[PET-MAD-S 1.6 (machine-learned potential)] α-Ti (No. 194), (101̄0)-plane biaxial strain: +2.4%, cell clamped out of plane (remark: without LO-TO splitting): top optical phonon = 150 cm-1
[r2SCAN+SOC] Ti₃WRu₄ (No. 123) (remark: doubtful: it includes the strain energy of another functional's geometry): energy of formation = -0.6 eV/atom
[r2SCAN meta-GGA] HfW2AlN4 (P3m1): energy of formation = -0.7 eV/atom
[PET-OMat-S (machine-learned potential)] InGa₃Al₄As₈ (No. 160): lowest optical phonon at the zone centre (negative if imaginary) = 29.50 cm⁻¹, mean lattice thermal conductivity at 300 K = 17.58 W/(m K), lattice thermal conductivity across the c axis at 300 K = 21.52 W/(m K), lattice thermal conductivity along the c axis at 300 K = 9.693 W/(m K), mean lattice thermal conductivity at 300 K with a single isotope of each element = 17.72 W/(m K)
[MACE-MPA-0+D3(BJ) (machine-learned potential)] C₂BiSbO₆ (No. 160): energy of formation = -1.4 eV/atom
[r2SCAN meta-GGA] WPt (No. 51) (remark: without LO-TO splitting): top optical phonon = 186 cm-1
[HSE06 hybrid DFT] K₄SnPbSe₂Te₂ (No. 6) (remark: doubtful: it includes the strain energy of another functional's geometry): energy of mixing from K2PbSeTe and K2SnSeTe in the P21/m structure = -0.335 meV/atom
[Hartree-Fock] CsNdS₂ (No. 194), external pressure of 2 GPa: net moment = 0.8 μB/atom
[HISS] L12 Au₃Cu, +2% biaxial strain parallel to (110) (remark: without LO-TO splitting): top optical phonon = 159 cm-1
[DFT-LDA] tau-MnAl: net moment = 1.1 μB/atom
[DFT (PBEsol)] YNiGe (No. 194): lowest optical phonon at the zone centre (negative if imaginary) = 66.23 cm⁻¹
[SevenNet-0 (machine-learned potential)] V₃Mo₅ (No. 123): bulk modulus = 237 GPa
[HSE06 hybrid DFT] LaScCS (No. 160) (remark: without LO-TO splitting): top optical phonon = 491 cm-1
[HSE06 hybrid DFT] TeSe₃O (No. 1), +1% biaxial strain parallel to (010): lattice constant a = 4.545 Å, lattice constant b = 6.428 Å, lattice constant c = 10.55 Å, density = 4.262 g/cm³, mean distance to the nearest neighbour = 2.161 Å
[BEEF-vdW] CuAu-ordered CuInS₂ (No. 115), (110)-plane biaxial strain: +3%, cell clamped out of plane (remark: without LO-TO splitting): top optical phonon = 256 cm-1; vs measured: unstrained CuInS2 (I-42d): highest zone-centre phonon 328 cm⁻¹ (infrared spectroscopy)
[r2SCAN meta-GGA] WCo (No. 123) (remark: without LO-TO splitting): top optical phonon = 240 cm-1
[RPA@r2SCAN] D022 TaPt₃: energy of formation = -0.8 eV/atom
[SCAN+rVV10] Ag₂CuIn (No. 25) (remark: doubtful: it relaxed to a cell whose proportions differ from the given one's by over 8%): volume = 17 Å³/atom
[r2SCAN meta-GGA] La3TlZn2 (P-3m1): density = 7.354 g/cm³, mean distance to the nearest neighbour = 3.270 Å, lattice constant a = 5.413 Å, lattice constant c = 6.691 Å, mean distance from Tl to its 8 nearest neighbours = 3.359 Å, mean distance from Zn to its 8 nearest neighbours = 3.310 Å
[r2SCAN meta-GGA] face-centered cubic V: density of states within about 0.2 eV of the Fermi level = 1.515 states/eV per atom, mean Fermi velocity = 3.634 10⁵ m/s, energy relative to the bcc structure = 237.4 meV/atom
[DFT (PBEsol)] ordered Ba₀.₅Sr₀.₅Te (No. 160): computed smallest direct gap = 2.047 eV
[DFT (PBEsol)] MgAg₂SnS₄ (No. 121): bulk modulus = 61 GPa
[evGW0@PBEsol] monoclinic HfO2 (P21/c), +1% uniaxial strain along [001]: computed band gap = 6.0 eV; vs measured: unstrained HfO2 (monoclinic, P21/c): band gap 6.0 eV (approximate)
[r2SCAN meta-GGA] stannite Cu₂HgSnSe₄ (No. 121) (remark: doubtful): mean lattice thermal conductivity at 300 K = 1.882 W/(m K), lattice thermal conductivity across the c axis at 300 K = 2.033 W/(m K), lattice thermal conductivity along the c axis at 300 K = 1.579 W/(m K), mean lattice thermal conductivity at 300 K with a single isotope of each element = 1.893 W/(m K)